Task: estimate the PBE0-1/3 result for Al4P2AsSb [Pmm2] (at 0.5 GPa).
Answer: calculated min. direct gap 2.461 eV

Q: What does DFT-LDA give for beta-As2Te3 [#166] (-3% [0001] uniaxial strain) (remark: without LO-TO splitting)?
A: The top zone-centre optical mode is 194 cm-1.
When unstrained As2Te3 (R-3m) is measured, the highest zone-centre phonon is 198.3 cm⁻¹ (powder, 295 K, Raman scattering).

Q: What does PET-OMAD-S (machine-learned potential) give for In3AlSbAs3 [Pmm2]?
A: The frequency of the lowest Γ-point optical mode (negative values denote imaginary frequencies) is 49.19 cm-1.

Q: What does GGA-PBEsol give for ordered Cs1.5Rb0.5CuP [#6]?
A: The directionally averaged hole effective mass (harmonic mean) is 0.944 m_0, the modulus of rigidity (Hill average) is 7.14 GPa, the E_Hill is 19.17 GPa, the highest phonon frequency at q = 0 for the cell used in the calculation is 347.4 cm-1, the Poisson's ratio ν_H in the Hill approximation is 0.343 and the aggregate compressional wave velocity V_P is 2.557 km/s.

Q: What does r2SCAN meta-GGA give for MgLaAgSi2 [#119]?
A: The intrinsic resistivity at 300 K is 42.3 uOhm cm.

Task: estimate the GGA-PBEsol result for NaGdSe2 [#166] ((0001) plane strained biaxially by -2.4%).
Answer: out-of-plane strain normal to (0001) 1.986 %

Task: estimate the GGA-PBEsol result for Cu2Te2Se [#12] (in the unit cell of Ag2Te2Se) (remark: without LO-TO splitting).
Answer: top zone-centre optical mode 130 cm-1

Task: estimate the GGA-PBEsol result for AgPbF6 [P-1] (on the lattice of AgSnF6) (remark: without LO-TO splitting).
Answer: top zone-centre optical mode 507 cm-1

Q: What does PET-OMat-S (machine-learned potential) give for Cd2MnS3 [#186] ((11-20) plane strained biaxially by +3%) (remark: not the ground state; without LO-TO splitting)?
A: The top zone-centre optical mode is 294 cm-1.

Task: estimate the HSE06 hybrid DFT result for Cu3Co [#47].
Answer: calculated band gap E_g 0.00 eV

Task: estimate the HSE06+D3(BJ) result for V3S3SeTe2 [#8] (remark: doubtful: it includes the strain energy of another functional's geometry).
Answer: formation enthalpy -0.83 eV atom⁻¹

Task: estimate the GGA-PBEsol result for ordered Sn2.5Si0.5N4 [#6] (remark: doubtful).
Answer: directionally averaged hole effective mass (harmonic mean) 1.616 m_0